SrPd₂SiSb (space group I4mm) was studied in HSE12, where its electronic density of states near the Fermi level (within about 0.2 eV) equals 0.330 states/eV per atom, its Hill shear modulus equals 35.93 GPa, its polycrystalline Young's modulus (Hill) equals 94.98 GPa, its C11 equals 152.1 GPa, its C12 equals 38.68 GPa and its C13 equals 70.52 GPa.
As measured, BN (hexagonal (layered), P63/mmc) has a smallest direct gap of 6.42 eV (film, 300 K, photocurrent excitation spectroscopy). BN (boron nitride) (space group F4̄3m) was studied in DFT-HSE06, where its computed smallest valence-to-conduction band gap at the same k-point equals 10.53 eV.
Within DFT-HSE06, NiAs-type IrSb (ε_[11̄00] = +3.6%, uniaxial) is found to have a V/N of 19.4 Å^3/atom.
NiAuIn (space group Imma) (+2% uniaxial strain along [010]) was studied in DFT-HSE06, where its V/N equals 18.5 Å^3/atom.
Within SevenNet-l3i5 (machine-learned potential), InGaAl₄N₃P₃ (space group Cm) (ε_[100] = +1.5%, uniaxial) (remark: without LO-TO splitting) is found to have a highest phonon wavenumber at q = 0 (without LO–TO splitting) of 620 1/cm.
Within r2SCAN+D3(BJ), YBi₃S₄Se₂ (space group Pm) is found to have a volumetric mass density of 6.162 g/cm^3, a mean nearest-neighbor separation of 2.740 Å, a cell length a of 7.076 Å, a b-axis lattice constant of 4.051 Å, a lattice constant c of 9.722 Å and a ∠(a, c) of the conventional cell of 104.3 deg.
Within DFT-HSE06, Cs₄RbCuO₂Se (space group P4/mmm) (remark: doubtful: it includes the strain energy of another functional's geometry) is found to have a formation enthalpy of -1.05 eV/atom.
HfAgZn (space group P-6m2) was studied in MS0, where its electronic density of states near the Fermi level (within about 0.2 eV) equals 0.491 states/eV per atom and its Fermi-surface average of vF equals 5.318 10⁵ m/s.